First-principles data

Q: What does DD-RSH-CAM give for Li$_{2}$Rb$_{2}$SiO$_{4}$ [#12]?
A: The computed bandgap energy is 7.34 eV.

Task: estimate the DFT-PBEsol result for LiRbBr$_{2}$ [#71] (uniaxially strained by +0.75% along [100]).
Answer: strain energy per atom 0.121 meV atom⁻¹ and uniaxial stress (tension positive) 0.169 GPa

Task: estimate the DFT-r2SCAN result for BiIrS [#29] (lattice parameters set to IrSbS values).
Answer: computed lowest direct bandgap 1.201 eV

Q: What does PET-OMAD-S+D3(BJ) (machine-learned potential) give for SnIn$_{4}$GeS$_{2}$ [#82]?
A: The heat of formation is -0.20 eV per atom.

Task: estimate the DFT-HSE06 result for InCu$_{2}$Sb$_{2}$ [#164].
Answer: min. optical phonon freq. at Γ (imag. as negative) 74.56 1/cm

Q: What does rev-vdW-DF2+SOC give for CuPt$_{2}$Ni [#47]?
A: The density of electronic states g(E) within roughly 0.2 eV on either side of the Fermi level is 1.217 states/eV per atom, the highest spin magnetic moment among all atomic sites is 0.666 Bohr magnetons and the largest magnitude of the atomic orbital moment μ$_{L}$ is 0.082 Bohr magnetons.

Task: estimate the MACE-MPA-0 (machine-learned potential) result for Au2Cu2SnSb [I4mm].
Answer: min. optical phonon freq. at Γ (imag. as negative) 28.43 1/cm

Task: estimate the r2SCANh result for ZnCN$_{2}$ (zinc cyanamide) [#122] (at p = 6 GPa).
Answer: average volume per atom 11.8 Å³ per atom
In experiments on ZnCN2 (I-42d) at ambient pressure, the volume is 13.16 Å³/atom (293 K, diffraction).

Q: What does DFT-PBEsol give for HfAg$_{2}$Se$_{3}$ [#44]?
A: The average volume per atom is 26.4 Å³ per atom.

Task: estimate the DFT-r2SCAN result for 10H-silicon carbide [#156] ((10-10) plane strained biaxially by +0.5%).
Answer: strain energy per atom 0.921 meV atom⁻¹ and mean in-plane stress σ$_{∥}$ (positive = tensile) 2.833 GPa

Task: estimate the DFT-PBEsol result for CuCd$_{2}$Ti$_{6}$ [#69] (uniaxially strained by +0.75% along [010]) (remark: without LO-TO splitting).
Answer: maximum zone-center phonon frequency (no LO-TO splitting) 280 1/cm

Task: estimate the DFT-PBEsol result for Co$_{4}$Mn$_{3}$Ge$_{2}$ [#164] (remark: without LO-TO splitting).
Answer: maximum zone-center phonon frequency (no LO-TO splitting) 286 1/cm

Task: estimate the DFT-HSE06 result for CuNiTe [#216] (at p = 10 GPa).
Answer: computed bandgap energy 0.00 eV

Q: What does DFT-PBEsol give for Al$_{2}$GeS [#122] (remark: without LO-TO splitting)?
A: The maximum zone-center phonon frequency (no LO-TO splitting) is 388 1/cm.

Q: What does HISS give for Co$_{4}$Lu$_{2}$GdLaSi$_{4}$ [#44] (remark: doubtful: the cell isn't fully relaxed)?
A: The computed bandgap energy is 0.00 eV.

Q: What does HSEsol give for Co$_{4}$IrNb [#216]?
A: The net spin moment is 1.33 μ_B/atom.

Q: What does DFT-r2SCAN give for HfSi$_{4}$C$_{5}$ [#8] (lattice parameters set to GeSi$_{4}$C$_{5}$ values)?
A: The density of electronic states g(E) within roughly 0.2 eV on either side of the Fermi level is 0.243 states/eV per atom.

Task: estimate the DFT-PBEsol result for MoWV$_{6}$ [#123].
Answer: density of electronic states g(E) within roughly 0.2 eV on either side of the Fermi level 1.383 states/eV per atom

Task: estimate the vdW-DF-cx result for Mg$_{2}$C (dimagnesium carbide) [#225] ((001) plane strained biaxially by +3%).
Answer: average volume per atom 14.7 Å³ per atom

Q: What does DFT-PBEsol give for B3PAsSb [Imm2]?
A: The heat of formation is 0.06 eV per atom.

Q: What does DFT-PBEsol give for Sn$_{2}$CdAs$_{2}$ [#166]?
A: The average volume per atom is 24.0 Å³ per atom.

Q: What does MS1 give for Nb$_{2}$TaN [#65] (lattice parameters set to TaCr$_{2}$N values)?
A: The density of electronic states g(E) within roughly 0.2 eV on either side of the Fermi level is 0.513 states/eV per atom and the average Fermi velocity is 5.115 10⁵ m/s.

Q: What does r2SCAN+SOC give for Ga$_{2}$ZnZr [#123]?
A: The heat of formation is -0.53 eV per atom.

Q: What does DFT-r2SCAN give for Zn$_{2}$HgMg$_{2}$Se$_{5}$ [#160]?
A: The average volume per atom is 25.5 Å³ per atom.

Q: What does DFT-HSE06 give for InTl$_{2}$CsBr$_{4}$ [#10] (lattice parameters set to RbTl$_{2}$InBr$_{4}$ values)?
A: The computed bandgap energy is 2.72 eV.

Q: What does DFT-PBEsol give for Ta [Im-3m] (+2.4% uniaxial strain along [111])?
A: The ρ$_{0λ}$ within the basal plane is 4.177 10⁻¹⁶ Ω m², the c-axis resistivity–mean free path product is 4.057 10⁻¹⁶ Ω m², the strain energy per atom is 5.681 meV atom⁻¹ and the uniaxial stress (tension positive) is 4.428 GPa.

Q: What does DFT-HSE06 give for InAl2PAs2 [Imm2]?
A: The computed lowest direct bandgap is 2.348 eV.

Q: What does DFT-HSE06 give for Ga$_{3}$InAs$_{2}$P$_{2}$ [#38]?
A: The computed bandgap energy is 1.31 eV.

Q: What does DFT-HSE06 give for SnIn$_{2}$MgAs$_{4}$ [#121] (at p = 0.5 GPa) (remark: without LO-TO splitting)?
A: The maximum zone-center phonon frequency (no LO-TO splitting) is 293 1/cm.

Q: What does DFT-PBEsol give for Mo$_{2}$BaK$_{2}$O$_{8}$ [#166] (uniaxially strained by +1% along [1-100])?
A: The min. optical phonon freq. at Γ (imag. as negative) is -40.50 1/cm, the ⟨ε$_{∞}$⟩ is 3.119 and the static refractive index n(0) averaged over directions is 1.766.

Q: What does AFQMC give for CsHSe [#11]?
A: The cohesion energy is 2.770 eV per atom.

Q: What does PET-OMAD-S (machine-learned potential) give for WVGe [#189]?
A: The modulus of rigidity (Hill average) is 73.50 GPa, the polycrystalline Young's modulus (Hill) is 198.0 GPa, the elastic stiffness coefficient c$_{11}$ is 343.4 GPa, the elastic stiffness coefficient c$_{12}$ is 200.6 GPa, the elastic stiffness coefficient c$_{13}$ is 156.5 GPa and the elastic stiffness coefficient c$_{33}$ is 261.7 GPa.